First-principles data

[vdW-DF] TiTa8 in I4/mmm, (100) surface, 9.8 Å film: work function φ = 3.11 eV
[r2SCAN meta-GGA] CaMn4Ge6 in I-42m, (001) facet, 4.4 Å thin film: magnetization M = 1.44 μB/atom
[HSE06+D3(BJ)] ordered Sb2SSe0.5Te1.5 in P1, Cl_{Se} defect, 1 in every 4 substituted (remark: doubtful): substitution energy = 0.07 eV
[DFT-LDA] SrAu2AgZn2 in P-3m1, (10-10) surface, 15.4 Å film: work function φ = 4.40 eV
[DFT (PBEsol)] RbAmO2F2 in R-3m: bulk modulus K = 52 GPa
[HSE06 hybrid DFT] MgCu2GeTe4 in I-42m, Pd_{Cu} defect, 1 in every 8 substituted (remark: doubtful: it includes the strain energy of another functional's geometry): substitution energy = 0.51 eV
[HSE06 hybrid DFT] Co2GaGe2 in P-3m1, (0001) facet, 4.7 Å thin film: D(E) averaged from about 0.2 eV below to about 0.2 eV above EF = 0.268 states/eV per atom
[PBEsol+DMFT] ScPdGa in P-62m: maximum PM-phase persistent d-shell moment = 0.011 Bohr magnetons, largest unscreened (instantaneous) d-shell local moment = 0.770 Bohr magnetons, quasi-particle mass in units of the bare band mass = 1.002
[r2SCAN+rVV10] MnFe2Co9 in P4/mmm: D(E) averaged from about 0.4 eV below to about 0.4 eV above EF = 0.713 states/eV per atom, spin polarisation of the electronic states near the Fermi level = -62.58 %, largest single-site spin moment (m_max) = 3.623 Bohr magnetons
[PET-OMat-S (machine-learned potential)] BaCu2AgIn in I4mm: highest Γ-point phonon frequency of the simulation cell = 169.2 cm-1
[PET-OMat-S (machine-learned potential)] Ir3Co in I4/mmm, (100) facet, 3.7 Å thin film: surface energy = 2.70 J/m^2
[PET-MAD-S 1.6 (machine-learned potential)] GeBiSbTe4 in Cm (remark: doubtful: it includes the strain energy of another functional's geometry): GeSb2Te4–GeBi2Te4 mixing energy (R3m endmembers as reference) = -0.583 meV/atom
[PET-MAD-S 1.6 (machine-learned potential)] CaIr2GaSi in P4/nmm: bulk modulus K = 144 GPa
[HSE06 hybrid DFT] Ag3Te in P6_3/mmc, (0001) facet, 4.7 Å thin film (remark: doubtful: it includes the strain energy of another functional's geometry): surface energy = 0.53 J/m^2
[r2SCAN+rVV10] Ni6SiS2 in I4mm, (100) facet, 6.9 Å thin film: theoretical band-gap energy = 0.00 eV
[r2SCAN meta-GGA] Co4Cu5 in I4/mmm: D(E) averaged from about 0.4 eV below to about 0.4 eV above EF = 0.711 states/eV per atom, spin polarisation of the electronic states near the Fermi level = -62.35 %, largest single-site spin moment (m_max) = 1.911 Bohr magnetons
[DFT-LDA] Ca2Pd2Au3 in C2/m, (100) facet, 13.4 Å thin film (remark: doubtful: it includes the strain energy of another functional's geometry): surface energy = 1.30 J/m^2
[optB86b-vdW+SOC] wolframite-type iron(II) molybdate, (110) facet, 3.6 Å thin film (remark: doubtful: it includes the strain energy of another functional's geometry): surface energy = 1.01 J/m^2
[PET-OMat-S (machine-learned potential)] InSiTe3, Ge_{In} defect in a sheet, 1 in every 6 substituted: substitution energy = 0.82 eV
[HISS] Fe2Ge in I4/mmm: D(E) averaged from about 0.2 eV below to about 0.2 eV above EF = 0.286 states/eV per atom, spin polarisation of the electronic states near the Fermi level = -23.57 %, largest single-site spin moment (m_max) = 3.059 Bohr magnetons
[r2SCAN meta-GGA] ScZnGa5 in P4/mmm: cell parameter a = 4.351 Å, unit cell dimension c = 6.522 Å
[DFT-LDA] RbCaSb in P4/nmm, (100) surface, 13.3 Å film: E_vac − E_VBM = 3.15 eV
[HSE06 hybrid DFT] SnGe5 in P21/m, (010) surface, 4.1 Å film, hydrogen-capped: theoretical band-gap energy = 2.40 eV
[r2SCAN meta-GGA] ZnNbF6 in P312, (11-20) facet, 12.5 Å thin film: work function φ = 4.89 eV
[DFT (PBEsol)] MgHgZnTe3 in Cm: mean atomic volume = 31.8 Å^3/atom
[HSE06 hybrid DFT] ScHfRhCo in F-43m, (110) facet, 11.2 Å thin film: work function φ = 4.06 eV
[PET-MAD-S 1.6 (machine-learned potential)] K2IClF2 in I4mm: mean atomic volume = 25.1 Å^3/atom
[HSE06 hybrid DFT] CoRu3Ag6Cu6 in Pm: magnetization M = 0.39 μB/atom
[DFT (PBEsol)] ScFeSi in P4/nmm, (100) surface, 9.7 Å film: D(E) averaged from about 0.2 eV below to about 0.2 eV above EF = 0.956 states/eV per atom, spin polarisation of the electronic states near the Fermi level = -23.46 %, largest single-site spin moment (m_max) = 1.065 Bohr magnetons
[DFT (PBEsol)] YScCu2 in P4/mmm: bulk modulus K = 87 GPa
[HSEsol] Sb2SSe2 in R-3m: theoretical band-gap energy = 0.31 eV; vs measured: Sb2SSe2 (alloy, Pnma): band gap 1.25 eV (nanostructure, optical absorption)
[HSE06 hybrid DFT] FeCoPtNi in I-4m2: largest single-site spin moment (m_max) = 3.409 Bohr magnetons